DFT results

| crystal | space group | case | theory | calculated band gap [eV] | observed |
|---|---|---|---|---|---|
| GeSi₂Sn | R3m, no. 160 | - | RPBE | 0.00 | - |
| GeRu₂Si | - | (100)-oriented film, approx. thickness 10 Å, Sn instead of the outermost Ge | HSEsol | 0.00 | - |
| As₄I₃P₃ | Cm, no. 8 | two-dimensional structure, layer count 2 | RPBE+D3 | 0.00 | - |
| CdCl2-type CoCl2 | R-3m | sheet, 1 layer | LAK | 1.76 | CoCl2 (R-3m): band gap = 3.9 eV (film, 1 layer, scanning tunnelling spectroscopy at low temperature) |
| MgSe₂Zn(11-20) | R3m, no. 160 | 12.4 Å thick | DFT-r2SCAN | 2.68 | - |
| Al₃N₄Y | R-3m, no. 166 | - | PW91 | 0.54 | - |
| AgAuCs₂O₂ | Fmmm, no. 69 | - | HSE06@PBE | 2.75 | - |
| Cs₂I₆Sn | Fm-3m, no. 225 | - | PBE+D3 | 0.00 | - |
| C₄HfMo₂Zr | C2/m, no. 12 | - | DFT-PBEsol | 0.00 | - |
| Sn2Pb2P2BrCl | P2/m | - | DFT-r2SCAN | 0.00 | - |
| Al₄AsP₂Sb(11-20) | R3m, no. 160 | 4.1 Å thick | revPBE | 1.97 | - |
| 3R-NbSe₂ | - | two-dimensional structure, number of layers: 1 | DFT-PBEsol | 0.00 | bulk NbSe2 (P63/mmc): band gap = 0 eV (a metal, no gap) |